Calculated properties

DFT (PBEsol) run on CuNi intermetallic in P4/mmm, No. 123, (110) slab, t_film = 3.5 Å finished: work function = 4.96 eV
r2SCAN meta-GGA run on yttrium scandium aluminum nitride YSc3Al2N6 in P3m1, No. 156, Vac_Y^{×} defect, 48-atom supercell (remark: doubtful: the moment doesn't fit the electron count, so bands are partly filled on this k-mesh) finished: net spin moment of the cell = 1.13 μB, largest spin moment on one atom = 0.186 μB
DFT (PBE) run on scandium nitride (ScN), (001) film, about 14 Å thick, with titanium in place of the outermost scandium finished: net magnetic moment = 0.01 μB/atom
PBE+D3(BJ) run on 3R-MoSSe in R3m, sheet, 3 layers (remark: doubtful) finished: electron affinity = 5.37 eV
DFT (PBE) run on Al5P2As3 in R3m, (11-20) surface, 8.0 Å film finished: electron affinity = 4.26 eV
rSCAN run on yttrium oxide (Y2O3) in Pbcn, No. 60, (010) slab, t_film = 11.6 Å finished: computed smallest direct gap = 3.359 eV; vs experimental value: bulk Y2O3 (bixbyite, Ia-3): band gap = 5.5 eV
DFT (PBE) run on Ga5AlN6 in Cm, In substituting for Ga (site 2 of 5), 1 in 20 finished: lattice constant a = 16.72 Å, lattice constant b = 3.218 Å, lattice constant c = 5.232 Å, mean distance from the doped site to its 4 nearest neighbours = 2.124 Å, change in volume per atom = 1.387 %
PBE+D4 run on lithium nitride hydride (Li4NH) in I4_1/a, No. 88, (001) slab, t_film = 7.4 Å finished: surface energy = 0.90 J/m2
PET-OMat-S (machine-learned potential) run on ordered Hf0.5Zr0.5N(11-20) in P-6m2, No. 187, t_film = 4.8 Å finished: surface energy = 2.00 J/m2
DFT (PBEsol) run on β-NaFeO2-type zinc germanium nitride(100), t_film = 8.2 Å finished: surface energy = 1.76 J/m2
DFT (PBEsol) run on InGaZnO4 in R3m, (11-20) surface, 8.3 Å film finished: computed band gap = 1.36 eV; vs experimental value: bulk InGaZnO4 (R-3m): band gap = 3.5 eV (single crystal)
DFT (PBEsol) run on Ni8TiGeSi6 in R3, No. 146 finished: density of states within about 0.4 eV of the Fermi level = 0.466 states/eV per atom, energy of mixing from Ni4GeSi3 and Ni4TiSi3 in the R3 structure = -22.76 meV/atom
PET-OMAD-S (machine-learned potential) run on ordered Si0.625Ge0.375 in P-43m, No. 215 finished: bulk modulus = 80 GPa
DFT (PBEsol) run on Ga3AlP2As2 in Cm, No. 8 finished: formation energy = -0.38 eV/atom
DFT (PBE) run on titanium disulfide (TiS2), I_S defect in a sheet, on 1 of 24 sublattice sites finished: lattice constant a = 3.435 Å, height between the outermost atoms = 3.406 Å, mean distance from the doped site to its 3 nearest neighbours = 2.933 Å, change in area per atom = 1.331 %
DFT (PBEsol) run on gallium lutetium oxide GaLuO3 in Cm, No. 8 (remark: doubtful) finished: hole mass (harmonic mean over directions) = 1.201 m_e